1. Ta₃Ge₅As (C2): DFT-r2SCAN cell volume per atom 16 Å³/atom
2. Y₃Zn₂CdIn₆ (C2/m): DFT-PBEsol cell volume per atom 22 Å³/atom
3. BaPbTe₂ (R3m): DFT-r2SCAN cell volume per atom 39 Å³/atom
4. CrB-type HfAl (Cmcm): DFT-PBEsol cell volume per atom 18 Å³/atom
5. silicon tetrafluoride (I4̄3m), at 4 GPa: rVV10 cell volume per atom 13 Å³/atom [lab value: SiF4 (I-43m) at ambient pressure: volume 15.83 Å³/atom (diffraction)]
6. Cd₂OTe (I4̄2d), -1.5% biaxial strain in the (001) plane: DFT-HSE06 cell volume per atom 24 Å³/atom
7. BeCd₃S₂Se₂ (R3m): DFT-r2SCAN cell volume per atom 24 Å³/atom
8. InAl3P4 (Pm): PET-OMAD-S (machine-learned potential) cell volume per atom 22 Å³/atom
9. Ca₂In₃GaTe₈ (Pm), +1.2% biaxial strain in the (010) plane: BLYP cell volume per atom 39 Å³/atom
10. Hf2CrIn (P4/mmm), +2.4% uniaxial strain along [100]: DFT-PBEsol cell volume per atom 19 Å³/atom
11. HfCuIn (Immm): DFT-r2SCAN cell volume per atom 18 Å³/atom
12. ZrTiPd (P4/nmm): r2SCAN-L cell volume per atom 18 Å³/atom
13. Y₂CuAu (Fm3̄m): SCAN+rVV10 cell volume per atom 21 Å³/atom
14. MgZnTe₂ (I4̄2d), +0.5% biaxial strain in the (110) plane: DFT-r2SCAN cell volume per atom 31 Å³/atom
15. B3 beryllium selenide, -1.6% biaxial strain in the (110) plane: DFT (LDA) cell volume per atom 16 Å³/atom
16. InAl₃N₂Sb₂ (R3m): DFT-r2SCAN cell volume per atom 20 Å³/atom
17. MgAgPdAu (Pmmm): DFT-HSE06 cell volume per atom 17 Å³/atom
18. Ta₅Ru (C2/m), +1.5% uniaxial strain along [010]: DFT-PBEsol cell volume per atom 17 Å³/atom
19. rock-salt titanium carbide, +1.5% uniaxial strain along [110]: DFT-HSE06 cell volume per atom 10 Å³/atom [lab value: unstrained TiC (Fm-3m): volume 10.13 Å³/atom (diffraction)]
20. ScCoPdIn (F4̄3m): DFT-PBEsol cell volume per atom 16 Å³/atom
21. Sc2InAl2GaN6 (Pm): DFT-r2SCAN cell volume per atom 10 Å³/atom
22. LaMnSbO₆ (P312), -1% biaxial strain in the (10-10) plane: DFT-HSE06 cell volume per atom 13 Å³/atom
23. NbTaSi (I4/mmm): DFT-PBEsol cell volume per atom 16 Å³/atom
24. HfSTe (P6₃mc): rev-vdW-DF2 cell volume per atom 26 Å³/atom
25. MoPdNi₄ (F4̄3m): DFT-PBEsol cell volume per atom 12 Å³/atom
26. BaSrPtZn (R3m): HSE12+SOC cell volume per atom 36 Å³/atom
27. TaNbAs₄ (P1): DFT-r2SCAN cell volume per atom 18 Å³/atom
28. HfNbP (P6̄2m): DFT-PBEsol cell volume per atom 16 Å³/atom
29. TiSn5In2O2 (I4/mmm): DFT-r2SCAN cell volume per atom 23 Å³/atom
30. MgBi4O8 (P-1): DFT-r2SCAN cell volume per atom 15 Å³/atom
31. Cu₂SiS₃ (Imm2), -0.75% biaxial strain in the (010) plane: MACE-MPA-0 (machine-learned potential) cell volume per atom 18 Å³/atom
32. Sr₂P₂O₂S₃ (C2/m): DFT-PBEsol cell volume per atom 19 Å³/atom